{"compound": "GaBrF", "space_group": "P2_1/c", "method": "HSE06", "calculated Eg [eV]": 4.79}
{"compound": "Pd7Be", "space_group": "R3", "method": "PBEsol", "calculated Eg [eV]": 0.00}
{"compound": "BeP2O6", "space_group": "P4_32_12", "method": "HSE06", "calculated Eg [eV]": 7.98}
{"compound": "KLiPdAs2", "space_group": "Cmcm", "method": "r2SCAN+rVV10", "calculated Eg [eV]": 0.57}
{"compound": "Li2BiInS4", "space_group": "C2/c", "method": "r2SCAN", "calculated Eg [eV]": 1.65}
{"compound": "NaGaTe2", "space_group": "I4/mcm", "method": "HSE06+D3", "calculated Eg [eV]": 0.70}
{"compound": "anti-Ruddlesden–Popper Ca4As2O", "space_group": "I4/mmm", "method": "HSE06", "calculated Eg [eV]": 1.96}
{"compound": "RbTl2BS3", "space_group": "P2_1/m", "method": "DD-r2SCANH with spin-orbit coupling", "calculated Eg [eV]": 2.40}
{"compound": "BaC4O4", "space_group": "C2/m", "method": "DD-r2SCANH with spin-orbit coupling", "calculated Eg [eV]": 5.42}
{"compound": "double perovskite Cs2NaInCl6", "method": "HSE06", "calculated Eg [eV]": 4.58, "observed": "optical gap = 4.9 eV (powder, UV-vis absorption)"}
{"compound": "CdI", "space_group": "P-3m1", "method": "HSE06", "calculated Eg [eV]": 2.46}
{"compound": "ZnAlAsSe", "space_group": "Pmm2", "method": "HSE06", "calculated Eg [eV]": 1.85}